With DFT (LDA), we obtain for In3Ga2P2Sb3 (R3m) a K$_{0}$ of 56 GPa.
With DFT-PBEsol, we obtain for ordered Li$_{3}$Sb$_{0.5}$As$_{0.5}$ (P$\bar{3}$m1, No. 164) (2/2 SL) an average electron effective mass of 0.28 mₑ.
With DFT (r2SCAN), we obtain for GaHf$_{2}$Rh (P4/mmm, No. 123) an E$_{form}$ of -0.6 eV atom⁻¹.
Calculations on S$_{4}$Sr (P2/m, No. 10) with MACE-MPA-0 (machine-learned potential) (remark: doubtful) yield a frequency of the lowest Γ-point optical mode (negative values denote imaginary frequencies) of 32.31 cm-1.
With HISS, we obtain for ordered TaAs$_{0.5}$P$_{0.5}$ (Pmc2$_{1}$, No. 26) a mean atomic volume of 17 Å³ per atom.
With DFT (r2SCAN), we obtain for InSr$_{4}$Zn (P4/mmm, No. 123) (uniaxial strain ε = -2.4% along [001]) a mean atomic volume of 39 Å³ per atom.
Calculations on Mg$_{3}$Si$_{2}$Y$_{3}$Zn (P$\bar{6}$2m, No. 189) with PET-OMat-S (machine-learned potential) yield a K$_{0}$ of 68 GPa.
Calculations on LuSbTe (I4/mmm, No. 139) with hybrid DFT (HSE06) (remark: without LO-TO splitting) yield a highest phonon wavenumber at q = 0 (without LO–TO splitting) of 132 cm-1.
With DD-RSH-CAM, we obtain for KN3 (R-3m) a calculated VBM–CBM gap of 8.0 eV.
With WC, we obtain for Ga2PSb (Pmn21) (remark: doubtful: it includes the strain energy of another functional's geometry) an E$_{form}$ of -0.2 eV atom⁻¹.
With DFT (r2SCAN), we obtain for Ca2La4In2SO (I4/mmm) an average DOS within approximately ±0.4 eV of the Fermi level of 0.566 states/eV per atom.
With DFT (LDA), we obtain for IO2F (Cc) (+2% biaxial strain in the (010) plane) a calculated smallest valence-to-conduction band gap at the same k-point of 2.446 eV.
Calculations on BaMgSO (Cmcm) with DFT-PBEsol yield a mean atomic volume of 20 Å³ per atom.
Calculations on AcCsSe$_{2}$ (P6$_{3}$/mmc, No. 194) (-0.8% (11$\bar{2}$0) biaxial strain) with DFT (r2SCAN) yield an E$_{strain}$ of 0.898 meV atom⁻¹ and a mean in-plane stress (negative in compression) of -0.466 GPa.
With N12, we obtain for ordered Ga$_{0.25}$Al$_{0.75}$As$_{0.25}$Sb$_{0.75}$ (Amm2, No. 38) (P = 2 GPa) a frequency of the lowest Γ-point optical mode (negative values denote imaginary frequencies) of 45.67 cm-1.
With rVV10, we obtain for AuF$_{2}$ (Cmce, No. 64) (+2% strain along [001], no Poisson relaxation) an average DOS within approximately ±0.2 eV of the Fermi level of 0.522 states/eV per atom, an E$_{strain}$ of 1.098 meV atom⁻¹ and a uniaxial tensile stress (negative in compression) of 1.121 GPa.
Calculations on F$_{2}$Li$_{2}$O$_{6}$SeTe (Cm, No. 8) with rVV10 yield a Voigt–Reuss–Hill shear modulus of 9.84 GPa, a Young's modulus E in the Hill approximation of 25.28 GPa, a maximum phonon frequency at Γ (simulation cell) of 912.5 cm-1, an enthalpy of mixing ΔH$_{mix}$ from the C2/m end members LiSeO$_{3}$F and LiTeO$_{3}$F of 3.333 meV atom⁻¹ and a Poisson's ratio (Hill) of 0.285.
Calculations on GeLa$_{2}$Ni$_{3}$ (P$\bar{6}$m2, No. 187) with r2SCAN-L yield a mean atomic volume of 20 Å³ per atom.
With DFT (LDA), we obtain for Nb$_{3}$Te$_{2}$ (I4/mmm, No. 139) an average DOS within approximately ±0.2 eV of the Fermi level of 0.512 states/eV per atom.
With DFT-PBEsol, we obtain for LiPZn (P6$_{3}$mc, No. 186) (remark: without LO-TO splitting) a highest phonon wavenumber at q = 0 (without LO–TO splitting) of 342 cm-1. When LiPZn (F-43m) is measured, the highest zone-centre phonon is 363 cm⁻¹ (Raman scattering).
Calculations on Cu$_{2}$Eu$_{3}$Mg$_{2}$P$_{4}$ (P$\bar{3}$m1, No. 164) with MACE-MPA-0 (machine-learned potential) yield a C44 of 45.38 GPa, a Poisson's ratio (Hill) of 0.226, a longitudinal wave speed c$_{L}$ in a polycrystal of 4.747 km s⁻¹, an aggregate shear-wave velocity V$_{S}$ of 2.825 km s⁻¹ and a Debye temperature Θ$_{D}$ from the average sound velocity of 339.6 K.
Calculations on CuGaMgPd (F$\bar{4}$3m, No. 216) with HSEsol yield an average DOS within approximately ±0.2 eV of the Fermi level of 0.244 states/eV per atom and a mean magnitude of the group velocity on the Fermi surface of 13.40 10⁵ m/s.
With DFT-PBEsol, we obtain for BeS$_{2}$SeTeZn$_{3}$ (Pmm2, No. 25) an average electron effective mass of 0.21 mₑ.
Calculations on Au$_{2}$CaGe$_{2}$Y (P$\bar{3}$m1, No. 164) with PET-OMat-S (machine-learned potential) yield an E$_{form}$ of -0.8 eV atom⁻¹.